Calculated properties

| Formula | Space group | Case | Method | Computed energy gap [eV] | lab value |
|---|---|---|---|---|---|
| C | Fd-3m | - | DFT (r2SCAN) | 4.3 | band gap = 5.47 eV (diamond II) |
| GaBNSb | P3m1 | (11-20) facet, 5.2 Å film | vdW-DF-cx | 0.0 | - |
| hcp Ag | P6_3/mmc | (0001) facet, 11.8 Å film | DFT-PBEsol | 0.0 | bulk Ag (Fm-3m): band gap = 0 eV (a metal, no gap) |
| Zn4S3Se | Cm | (010) surface, 3.9 Å film | DFT-PBE | 2.7 | - |
| zinc-blende GaAs | F-43m | (1 1 0) facet, 18.1 Å film | RPBE | 0.9 | bulk GaAs (sphalerite, F-43m): band gap = 1.43 eV (at Γ) |
| 4H-SnS2 | - | 2D sheet, 4 layers | PBEsol+D3(BJ)+SOC | 1.2 | bulk SnS2 (4-layer polytype, P63mc): band gap = 2.22 eV (optical absorption) |
| RuIr6 | C2/m | (1 0 0) facet, 4.2 Å film | DFT-PBEsol | 0.0 | - |
| MgHg2Te3 | I-4m2 | (100) surface, 9.2 Å film | r2SCAN+rVV10 | 1.3 | - |
| pyrite-type PtBi2 | Pa-3 | - | DFT (r2SCAN) | 0.0 | band gap = 0 eV (β, a metal, no gap) |
| MoSeTe | P3m1 | 2D sheet, 1 layer | rev-vdW-DF2 | 1.3 | - |
| Nb3Sn | Pm-3m | (1 1 1) facet, 4.8 Å film | WC | 0.0 | bulk Nb3Sn (A15, Pm-3n): band gap = 0 eV (a metal, no gap) |
| InGa5Te6 | Cm | 2D sheet, 2 layers | PBE+D3(BJ) | 1.2 | - |
| Al2Ga2SbAs3 | Cmm2 | - | DFT-PBE | 0.4 | - |
| AlInP2 | P-4m2 | - | HSE06@PBE | 2.3 | In0.5Al0.5P (zincblende random alloy, F-43m): smallest direct gap = 2.6 eV (film, low-temperature optical absorption) |
| chalcopyrite CdGeAs2 | I-42d | (1 1 0) facet, 8.6 Å film | hybrid DFT (HSE06) | 1.2 | bulk CdGeAs2 (I-42d): band gap = 0.53 eV |
| BaPbTiSnO6 | F-43m | - | HSEsol | 4.2 | - |